DFT results

Formula, Space group, System, Method, Remark, Result, measured
NiAs-type molybdenum mononitride, -, at a pressure of 5 GPa, r2SCAN+rVV10, -, electronic density of states near the Fermi level (within about 0.2 eV) 0.446 states/eV per atom; Fermi-surface average of v_F 7.276 10⁵ m/s, -
nickel chloride, Fm3̄m, -, DFT (LDA), -, formation energy per atom -0.23 eV per atom, "NiCl2 (R-3m): formation enthalpy = -75.5 kcal/mol, or -1.09 eV/atom (298 K)"
24R-silicon carbide, -, +2% equibiaxial strain in (0001), DFT-PBEsol, -, cell volume per atom 10.7 Å³ per atom, "unstrained SiC (24-layer polytype, R3m): volume = 10.37 Å³/atom (diffraction)"
Hg₂Zn₂TeSe₃, Fmm2, cell parameters taken from Cd₂Zn₂TeSe₃, DFT-PBE, -, lowest zone-center optical phonon frequency (negative if imaginary) 26.89 cm^-1, -
AsAlO3, R3m, at 6 GPa, PW91, -, hole eff. mass (directional harmonic avg.) 1.394 mₑ, -
AuCu₂, P3̄m1, "-3% strain along the [0001] axis, no transverse cell relaxation", DFT (LDA), doubtful, strain energy per atom 11.83 meV/atom, -
4H-Ge, P63/mmc, -1% biaxial strain in the (0001) plane, DFT-r2SCAN, without LO-TO splitting, highest optical phonon frequency at Γ 307 cm^-1, "unstrained Ge (diamond, Fd-3m): highest zone-centre phonon = 300.7 cm⁻¹ (single crystal, 298 K, Raman scattering)"
cubic titanium carbide, -, -, SCAN, -, electronic density of states near the Fermi level (within about 0.2 eV) 0.127 states/eV per atom, -